First-principles data

Compound  Symmetry  Case  expt.  Theory  Remark  Result
Cl<sub>2</sub>HgI<sub>2</sub>In<sub>2</sub>Pb  Cm  -  -  GGA-PBEsol  -  conduction-band effective mass 0.32 mₑ
Nb-W-Cr compound NbWCr<sub>2</sub>  P4/mmm  neutral Nb-site vacancy, supercell size: 32 atoms  -  HSE  -  electronic DOS in a window of about ±0.4 eV centered on the Fermi energy 0.540 states/eV per atom
RhPt4  -  (110) film, about 9 Å thick ({210} on the underlying cubic axes), with Ni for the outermost Pt  -  GGA-PBEsol  -  average nearest-neighbor distance 2.554 Å; distance between the outermost atomic planes 7.121 Å; d<sub>NN</sub> between a substituted site and the rest of the film 2.459 Å
tin mercury sulfide (SnHgS<sub>2</sub>)  P-1  (100)-oriented surface, 11.2 Å thick  -  TM  doubtful: it includes the strain energy of another functional's geometry  specific surface energy 0.33 J/m²
CrB-type yttrium monosilicide(001) slab  -  22.8 Å thick  -  r²SCAN  -  specific surface energy 1.23 J/m²
CoGeO<sub>6</sub>Tl<sub>2</sub>  R3  Tl-site Si (site 2 of 2), 1 out of 8  -  r²SCAN  -  electronic DOS in a window of about ±0.4 eV centered on the Fermi energy 0.063 states/eV per atom; spin polarization around the Fermi energy -25.60 %; net spin magnetization integrated over the cell 11.89 μ_B; maximum spin magnetic moment on a single atom 2.613 μ_B
corundum-type titanium(III) oxide  R-3c  -  volume 10.53 Å³/atom (diffraction)  MACE-MPA-0 (machine-learned potential)  -  average volume per atom 10.6 Å^3/atom
Zr3TaTe8  R-3m  sheet, 1 layer  -  HSE06+D3(BJ)  doubtful  electronic DOS in a window of about ±0.2 eV centered on the Fermi energy 0.323 states/eV per atom
strontium gold phosphide (SrAu<sub>2</sub>P)  I-4m2  -  -  SG4  -  electronic DOS in a window of about ±0.4 eV centered on the Fermi energy 0.410 states/eV per atom
BrCl<sub>5</sub>PdTl<sub>2</sub>  I4mm  -  -  HSE  -  ρ 5.043 g/cm^3; average nearest-neighbor distance 2.603 Å; lattice parameter a 7.114 Å; c-axis length 10.05 Å; mean Cl NN distance 2.314 Å; mean Br NN distance 2.446 Å
Pb2Sn2SSe3  P4mm  (110) surface, 11.9 Å film  -  sX-LDA  -  E<sub>vac</sub> − E<sub>CBM</sub> 3.59 eV
PbO<sub>2</sub> (lead dioxide)  Pnma  O-site S (4-fold site), 12.5% S-doped  -  HSE  doubtful: the average over energy may be far from the value at the Fermi level itself, and can even change the other way  electronic DOS in a window of about ±0.4 eV centered on the Fermi energy 0.060 states/eV per atom
Fe2ZnAl  P4/mmm  -  -  r²SCAN  -  electronic DOS in a window of about ±0.4 eV centered on the Fermi energy 0.545 states/eV per atom; spin polarization around the Fermi energy -38.10 %; maximum spin magnetic moment on a single atom 2.608 μ_B
HfTi2MoN4  P-3m1  -  -  HSE  -  theoretical E<sub>g</sub> 0.00 eV
indium gallium aluminum phosphide (In<sub>2</sub>Ga<sub>5</sub>AlP<sub>8</sub>)  P3m1  neutral P-site vacancy (site 6 of 8), supercell size: 48 atoms  -  GGA-PBEsol  -  theoretical occupied-unoccupied gap 0.000 eV
Mg3CdSn2O8  C2/m  Al substituting for Sn, 1 in 4  -  AK13  -  net spin magnetization integrated over the cell 1 μ_B; maximum spin magnetic moment on a single atom 0.216 μ_B
Nb-Ru compound Nb<sub>2</sub>Ru  I4/mmm  -  -  MACE-MPA-0 (machine-learned potential)  -  ΔE<sub>f</sub> -0.17 eV atom⁻¹
Cu-In-Sn compound Cu<sub>2</sub>InSn  Pmmn  (100)-oriented surface, 4.1 Å thick  -  GGA-PBEsol  -  E<sub>vac</sub> − E<sub>F</sub> 4.44 eV
V-Cu compound V<sub>9</sub>Cu  Cmmm  -  -  MACE-MPA-0 (machine-learned potential)  -  ΔE<sub>f</sub> 0.01 eV atom⁻¹
lithium thallium chloride (LiTlCl<sub>4</sub>)  C2/m  neutral Cl-site vacancy (next to 2 Li and 1 Tl), 36-atom supercell, referenced to the pure elements  -  DFT-LDA  doubtful: it includes the strain energy of another functional's geometry  E<sub>f</sub> 1.73 eV
SrBi2HfSO5  P1  -  -  GGA-PBEsol  doubtful: the cell and its end members may not have kept one structure  formation energy referenced to the R3 phases of SrBi<sub>2</sub>HfO<sub>6</sub> and SrBi<sub>2</sub>HfS<sub>6</sub> -8.323 meV atom⁻¹
Sc-Pd-Au compound ScPd<sub>4</sub>Au  Cmmm  (100)-oriented surface, 4.0 Å thick  -  PET-OMAD-S (machine-learned potential)  -  specific surface energy 1.68 J/m²
CCr<sub>2</sub>N<sub>3</sub>W<sub>2</sub>  P-6m2  -  -  AM05  -  electronic DOS in a window of about ±0.4 eV centered on the Fermi energy 0.573 states/eV per atom
mercury zinc selenide (HgZnSe<sub>2</sub>)  P3m1  neutral Se-site vacancy (site 6 of 8), 48-atom supercell, referenced to the pure elements  -  HSE  doubtful: it includes the strain energy of another functional's geometry  E<sub>f</sub> 2.28 eV